Sn2AuCu2Ag in I4mm; vdW-DF-cx; average volume per atom: 18 Å^3/atom
CdMgS2 in P4/mmm; HSEsol; average volume per atom: 19 Å^3/atom
RuPd2Sc3 in P4/mmm; MACE-MPA-0 (machine-learned potential); average volume per atom: 18 Å^3/atom
Bi2CeAg3 in P-3m1; r²SCAN; average volume per atom: 25 Å^3/atom
Zr2Ta2SiGe in Imma; HSE; average volume per atom: 18 Å^3/atom
ZnK4Sb2 in R-3m; HSE; average volume per atom: 44 Å^3/atom
Mg3Se2Te in Imm2; OFR2; average volume per atom: 28 Å^3/atom
3R-WSe2, -0.5% biaxial strain in the (0001) plane; PET-OMAD-S+D3(BJ) (machine-learned potential); average volume per atom: 19 Å^3/atom [experiment: unstrained WSe2 (P63/mmc): volume 20.26 Å³/atom (diffraction)]
Hg3GeSe4 in C2; optPBE-vdW (remark: doubtful: it relaxed to a cell whose proportions differ from the given one's by over 8%); average volume per atom: 31 Å^3/atom
InB2N3 in P3m1; r²SCAN; average volume per atom: 9 Å^3/atom
shcherbinaite (V2O5), -1.5% biaxial strain in the (100) plane; r²SCAN; average volume per atom: 12 Å^3/atom [experiment: unstrained V2O5 (Pmmn): volume 12.80 Å³/atom (292 K, diffraction)]
Al3Sn in Pm-3m; r2SCAN+D3(BJ); average volume per atom: 18 Å^3/atom
Mg3GeO in Pm-3m; GGA-PBEsol; average volume per atom: 15 Å^3/atom
NiCoCu10 in I4/mmm; r²SCAN; average volume per atom: 11 Å^3/atom
Al3Ni4Nb2Ge3 in I4/mmm, at 5 GPa; MACE-MPA-0 (machine-learned potential); average volume per atom: 13 Å^3/atom
Bi2SnO5 in Cmc21; LDA; average volume per atom: 15 Å^3/atom
Zr2NbC in Cmcm; r2SCAN+SOC; average volume per atom: 17 Å^3/atom
Si2Se3O in C2; AM05; average volume per atom: 24 Å^3/atom
Mn2HfO6 in P-31m; HSE (remark: not the ground state); average volume per atom: 10 Å^3/atom
AlCuRu in P4/nmm; GGA-PBEsol; average volume per atom: 13 Å^3/atom
Zn3Cd2S2Te3 in R3m, +1.6% biaxial strain in the (0001) plane; HSE; average volume per atom: 28 Å^3/atom
PbMgF6 in R-3; optB88-vdW; average volume per atom: 13 Å^3/atom [experiment: volume 13.88 Å³/atom (diffraction)]
Ni2MoTi3 in P4/mmm; r2SCAN+rVV10; average volume per atom: 14 Å^3/atom
BiTeBr in P6_3mc; r2SCAN+D3(BJ); average volume per atom: 35 Å^3/atom
SnGaZn in Fmmm; GGA-PBEsol; average volume per atom: 20 Å^3/atom
AgPSe in Pnma; GGA-PBEsol; average volume per atom: 22 Å^3/atom
rock-salt ZrN in Fm-3m, -2.4% biaxial strain in the (111) plane; r2SCAN-L; average volume per atom: 12 Å^3/atom [experiment: unstrained ZrN (Fm-3m): volume 11.99 Å³/atom (diffraction)]
RbCs3H4Po4 in Imm2; GGA-PBEsol; average volume per atom: 35 Å^3/atom
AuBa2As in R3m; GGA-PBEsol; average volume per atom: 36 Å^3/atom
AlGaBaSe4 in P4/nbm; HSE; average volume per atom: 29 Å^3/atom
Zn3Zr2Nb in P4/mmm; r2SCAN+rVV10; average volume per atom: 17 Å^3/atom
PtS in P4_2/mmc, -1.6% biaxial strain in the (110) plane; optB86b-vdW; average volume per atom: 19 Å^3/atom [experiment: unstrained PtS (P42/mmc): volume 18.36 Å³/atom (diffraction)]